DFT results

With DFT-PBEsol, we obtain for Ca1 O4 W1 in #13 ((100) biaxial strain, ε = -1.6%) an elastic strain energy of 3.421 meV per atom and a half-trace of the in-plane stress tensor (compression negative) of -2.767 GPa. With evGW0@r²SCAN, we obtain for Na3 P1 Se4 in #31 a calculated direct gap E$_g$,dir of 4.014 eV. Calculations on Au1 Sb1 in #139 with DFT-PBEsol yield a density of states within about 0.2 eV of the Fermi energy of 0.501 states/eV per atom, an average v$_F$ of 10.88 10⁵ m/s, an orientationally averaged unscreened plasma frequency of 9.420 eV, an in-plane Drude plasma frequency of 9.225 eV, a Drude ħω_p (c-axis component) of 9.799 eV and a ⟨ρλ⟩ (orientational average) of 7.087 10⁻¹⁶ Ω m². Calculations on Cu1 O1 S1 Sc1 in #166 with DFT (r2SCAN) yield a calculated bandgap energy of 1.4 eV. With SOGGA, we obtain for N1 P1 Sr2 in #8 (remark: doubtful: the cell and its end members may not have kept one structure) a ΔE$_{mix}$ vs. C2/m SrN and C2/m SrP of 100.0 meV per atom. Calculations on C3 Si2 Sn3 in #42 with hybrid DFT (HSE06) yield a V/N of 17 Å3/atom. With HISS, we obtain for Ge1 Mn1 in #198 a density of states within about 0.2 eV of the Fermi energy of 0.294 states/eV per atom, a spin polarization near the Fermi level of -9.02 % and a largest single-site spin moment (m$_{max}$) of 4.270 Bohr magnetons. In the lab, it shows an ordered moment of 1.83 μB (B20 cubic, for Mn, 10 K, neutron powder diffraction). Calculations on Ca2 Ge1 O6 Si1 in #225 with DFT (r2SCAN) yield an enthalpy of formation of -2.8 eV atom⁻¹. With PET-OMat-S (machine-learned potential), we obtain for Fe1 W3 in #166 an enthalpy of formation of 0.2 eV atom⁻¹. Calculations on C1 Si1 Ta2 in #166 with r²SCAN+D3(BJ) yield a density of states within about 0.2 eV of the Fermi energy of 0.628 states/eV per atom and an average v$_F$ of 5.352 10⁵ m/s. Calculations on B1 Cl2 K1 S3 Zn2 in #155 with HSE06+BSE yield a lowest direct exciton binding energy of 0.769 eV, an excitation energy of the lowest-lying bright excitonic state of 3.577 eV and a BSE refractive index at 589 nm of 2.125. Calculations on CuPt-ordered Ga$_{0.5}$Al$_{0.5}$As with DFT (LDA) (remark: doubtful: the gap is so narrow that the bands may be crossed or inverted) yield a calculated direct gap E$_g$,dir of 0.677 eV. Calculations on LaPdAs in I41md with DFT-PBEsol yield a density of states within about 0.2 eV of the Fermi energy of 0.490 states/eV per atom, a polycrystalline shear modulus in the Voigt-Reuss-Hill approximation of 36.88 GPa, an E$_{Hill}$ of 99.09 GPa, a c$_{11}$ of 151.4 GPa, a c$_{12}$ of 75.92 GPa and a c$_{13}$ of 76.89 GPa. Calculations on Ag1 Hf1 In1 in #194 (lattice fixed to that of HfPdIn) with DFT (r2SCAN) yield a bulk resistivity × MFP, c direction of 4.989 10⁻¹⁶ Ω m². Calculations on Mg1 Se3 Sn1 in #148 with PET-OMat-S (machine-learned potential) (remark: without LO-TO splitting) yield a top zone-centre optical mode of 233 cm-1. Calculations on Al3 Ru1 in #223 with DFT (r2SCAN) yield an e-ph coupling constant of 0.352 and an electronic mean free path ℓ at 300 K of 8.944 nm.